Crystal & Symmetry & Case & Functional & Calculated band gap [eV] & experiment \\
\hline
LaAuGa6 & #123 & external pressure of 15 GPa & TM & 0.00 & - \\
AlSiP & #156 & biaxial ε∥ = -4.5%, (0001) plane & r2SCAN & 0.63 & - \\
CsRbNaAlH6 & F-43m & +0.5% biaxial strain in the (001) plane & HSE06 & 3.18 & - \\
Zr2S2SeTe & #156 & at the lattice parameters of Pt2S2SeTe & HSE06 & 0.00 & - \\
BaGa3Sn & #107 & - & HSE06 & 0.00 & - \\
InBPSb & R3m & - & HISS & 0.00 & - \\
In3Ga2As4Sb & #160 & - & HISS & 0.00 & - \\
wurtzite indium(III) arsenide & #186 & uniaxial strain ∥ [0001]: -0.8% & GW (G₀W₀@HSE06) & 0.59 & InAs (wurtzite, P63mc): band gap = 0.48 eV (nanostructure, 10 K, polarized photocurrent spectroscopy) \\
β-silicon nitride & - & uniaxial strain ∥ [0001]: -1% & DD-r²SCANH & 7.18 & unstrained Si3N4 (amorphous): band gap = 5.0 eV (298 K) \\
Cd3GeI8 & #166 & - & vdW-DF-cx & 1.60 & - \\
HfZrSbP & #160 & - & HISS & 0.00 & - \\
RbTaSe2 & P-6m2 & - & SCAN & 0.73 & - \\